| Crystal | Symmetry | Case | Theory | Remark | Magnetic moment [Bohr magnetons per atom] | lab value |
|---|---|---|---|---|---|---|
| ScLaBiFeO6 | R3 | +1.5% uniaxial strain along [0001] | r2SCAN+rVV10 | not the ground state | 0.50 | - |
| Sr$_3$MgFe$_2$O$_6$ | P4/mmm | - | GGA-PBE | - | 0.54 | - |
| MnCdB$_4$H$_{16}$ | Cmm2 | - | GGA-PBEsol | - | 0.23 | - |
| β-NiMn | - | at 15 GPa | GGA-PBEsol | - | 2.12 | - |
| WV$_2$MoO$_{10}$ | - | sheet, +0.5% biaxial strain in its plane | GGA-PBE | - | 0.14 | - |
| CoNi5O6 | P-3m1 | +2.4% biaxial strain in the (0001) plane | HSE | - | 0.08 | - |
| PdNi$_3$ | C2/m | +2.4% uniaxial strain along [001], other dimensions held | GGA-PBE | - | 0.59 | unstrained Ni0.75Pd0.25 (alloy, Fm-3m): saturation moment per atom = 0.59 μB |
| FeCoPd$_2$ | I-4m2 | - | r²SCAN | - | 1.42 | - |
| MnFe$_2$PtCo$_8$ | Pmm2 | - | r²SCAN | - | 1.94 | - |
| CaIrO3 | Cmcm | -0.5% biaxial strain in the (001) plane | GGA-PBE | - | 0.15 | unstrained CaIrO3 (Cmcm): saturation moment per atom = 0.008 μB (polycrystal, 5 K, SQUID magnetometry) |
| Li2MnSiO4 | Fmm2 | -0.5% biaxial strain in the (100) plane | GGA-PBEsol | - | 0.00 | - |
| FeCl$_3$ | P6$_3$/mcm | - | DFT-LDA | - | 0.25 | - |